{"compound": "Sc2AlP3", "space_group": "P-6m2", "method": "r2SCAN", "atomic volume [A^3/atom]": 18.3}
{"compound": "BiNb2AsS4", "space_group": "P-3m1", "method": "PBE", "length of lattice vector a [angstrom]": 3.354, "c [angstrom]": 17.06, "mass per unit volume [g/cm3]": 5.975, "nearest-neighbor distance averaged over all atoms [angstrom]": 2.538}
{"compound": "layered hexagonal AlN", "space_group": "#194", "system": "initial space group P63/mmc", "method": "GW (G0W0 from PBE)", "calculated lowest direct bandgap [eV]": 4.747, "measured": "AlN (F-43m): smallest direct gap 5.93 eV (film, spectroscopic ellipsometry)"}
{"compound": "BiNbO4", "space_group": "#2", "method": "r2SCAN", "length of lattice vector a [angstrom]": 5.544, "unit-cell edge length b [angstrom]": 7.652, "c [angstrom]": 7.969, "mass per unit volume [g/cm3]": 7.365, "nearest-neighbor distance averaged over all atoms [angstrom]": 1.976, "measured": "a = 7.61, b = 5.536, c = 7.919 Å (powder X-ray diffraction, on the paper's own axes); BiNbO4 (phase not stated): density 7.297 g/cm³ (from XRD lattice parameters)"}
{"compound": "Rh2S3", "space_group": "#167", "method": "r2SCAN", "atomic volume [A^3/atom]": 16.4, "measured": "Rh2S3 (Pbcn): volume 15.54 Å³/atom (diffraction)"}
{"compound": "ordered Si0.5Sn0.5", "space_group": "#225", "method": "PBEsol", "aggregate compressional wave velocity VP [km s⁻¹]": 4.345, "aggregate shear-wave velocity VS [km s⁻¹]": 2.040, "Debye temperature derived from elastic moduli [K]": 245.1}
{"compound": "ordered Cd0.5Zn0.5Te", "space_group": "#156", "system": "(0001) plane strained biaxially by -2.4%", "method": "PET-OMat-S (machine-learned potential)", "atomic volume [A^3/atom]": 31.8}
{"compound": "BaMg14Ga", "space_group": "Amm2", "system": "+1% biaxial strain in the (010) plane, other dimensions held", "method": "PET-OMat-S (machine-learned potential)", "ΔE vs. the undeformed cell [meV/atom]": 1.032, "average in-plane stress (σxx + σyy)/2 (tensile > 0) [GPa]": 0.657}
{"compound": "Li5CdAg6Sn4", "space_group": "Fmm2", "system": "-3% uniaxial strain along [001], other dimensions held", "method": "PBE", "D(E) averaged from about 0.4 eV below to about 0.4 eV above EF [states/eV per atom]": 0.268, "ΔE vs. the undeformed cell [meV/atom]": 5.018, "uniaxial stress (tension positive) [GPa]": -2.784}
{"compound": "SrCaTi2O6", "space_group": "#63", "system": "(001) plane strained biaxially by +1%", "method": "PBEsol", "calculated lowest direct bandgap [eV]": 2.035}
{"compound": "Mn2Fe3PdNi4", "space_group": "#99", "method": "PBE", "D(E) averaged from about 0.2 eV below to about 0.2 eV above EF [states/eV per atom]": 0.782, "near-EF spin polarization [%]": -50.88, "maximum site-projected spin moment [μB]": 3.525}
{"compound": "Ba2Sc4HfZrO12", "space_group": "Pm", "system": "at 4 GPa", "method": "PBEsol", "calculated band gap [eV]": 3.37}
{"compound": "NiMn", "space_group": "#123", "method": "LDA", "remark": "doubtful: it includes the strain energy of another functional's geometry", "ΔEf [eV/atom]": -0.02}
{"compound": "H3Cu2O3Cl", "space_group": "#166", "system": "(10-10) plane strained biaxially by +0.8%", "method": "r2SCAN", "remark": "doubtful: the cell's symmetry or starting geometry may have kept it from a lower structure", "D(E) averaged from about 0.4 eV below to about 0.4 eV above EF [states/eV per atom]": 0.412, "ΔE vs. the undeformed cell [meV/atom]": 0.257, "average in-plane stress (σxx + σyy)/2 (tensile > 0) [GPa]": 0.707}
{"compound": "Ce2ZrO6", "space_group": "#164", "system": "(0001) plane strained biaxially by +0.8%", "method": "HSE06", "calculated lowest direct bandgap [eV]": 3.298}
{"compound": "Sr3AsCl3", "space_group": "Pm-3m", "method": "PET-OMat-S+D3(BJ) (machine-learned potential)", "atomic volume [A^3/atom]": 31.6}